First-principles data

Compound & Symmetry & measured & Method & Atomic volume [Å³ per atom] \\
\hline
iron(II) oxide & P2$_{1}$/m, #11 & FeO (R-3m): volume 10.07 Å³/atom (8 K, diffraction) & r2SCAN+U & 11.8 \\
FeGeYb & C2/m, #12 & volume 18.36 Å³/atom (diffraction) & r2SCAN meta-GGA & 19.5 \\
samaria & P6$_{3}$, #173 & Sm2O3 (C2/m): volume 14.97 Å³/atom (diffraction) & r2SCAN meta-GGA & 16.9 \\
Au$_{3}$KS$_{2}$ & P2$_{1}$3, #198 & - & HSEsol & 32.0 \\
O$_{6}$RuSr$_{2}$Tc & Cmcm, #63 & - & r2SCAN meta-GGA & 12.3 \\
RhSn & P2$_{1}$3, #198 & volume 16.90 Å³/atom (diffraction) & r2SCAN meta-GGA & 17.1 \\
ILu$_{3}$O$_{4}$ & Cmcm, #63 & - & r2SCAN meta-GGA & 16.7 \\
antimony sulfoiodide & I-4, #82 & SbSI (Pnma): volume 29.73 Å³/atom (diffraction) & r2SCAN meta-GGA & 36.0 \\
Ni$_{4}$Sc$_{4}$Si$_{7}$ & I4/mmm, #139 & - & r2SCAN meta-GGA & 14.1 \\
manganese uranate & Imma, #74 & volume 13.06 Å³/atom (diffraction) & r2SCAN+U & 13.0 \\
Li2NiF5 & P-1 & - & r2SCAN+U & 10.3 \\
CsFr$_{2}$Te$_{2}$ & Pnma, #62 & - & r2SCAN+rVV10 & 49.9 \\
CuPbSc & F-43m, #216 & - & r2SCAN meta-GGA & 20.8 \\
FeMn$_{2}$Sn$_{3}$ & Cmmm, #65 & - & r2SCAN meta-GGA & 19.3 \\
EuGa3 & Pm-3m & - & r2SCAN meta-GGA & 20.3 \\
As$_{2}$BaMnRu & P4/mmm, #123 & - & r2SCAN meta-GGA & 22.4 \\